Computed values

PBE+D3 gives Ga5AlN5P (#156) (+4.5% biaxial (0001) strain at constant perpendicular cell length) a calculated energy gap of 0.00 eV.
WC gives hexagonal Na3Sb ((0001) biaxial strain, ε = -1.5%) a mean atomic volume of 28.5 A^3/atom. Measurements on unstrained Na3Sb (P63/mmc) find a volume of 29.48 Å³/atom (diffraction).
CHGNet 0.3.0 (machine-learned potential) gives Pr2CuO4 (#139) (uniaxially strained by -3% along [100]) a ΔE vs. the undeformed cell of 4.684 meV/atom and a uniaxial tensile stress (negative in compression) of -3.679 GPa.
PBEsol+D3 gives MgHgSeTe (#25) an E_f of -0.56 eV atom⁻¹.
PBEsol+D3 gives BiSeI (Pnma) a mean atomic volume of 31.0 A^3/atom. When it is measured, the volume is 32.34 Å³/atom (293 K, diffraction).
PET-OMAD-S (machine-learned potential) predicts that Ca2InSb (#38) has a lowest ω_opt(Γ) (< 0 if imaginary) of 57.64 1/cm.
PET-OMat-S+D3(BJ) (machine-learned potential) gives wolframite-type ZnWO4 ((100) biaxial strain, ε = +2%) a ΔE vs. the undeformed cell of 6.660 meV/atom and an average in-plane stress (σxx + σyy)/2 (tensile > 0) of 4.703 GPa.
SevenNet-0 (machine-learned potential) gives LuCeSn6 (P4/mmm) an elastic modulus C44 of 12.00 GPa.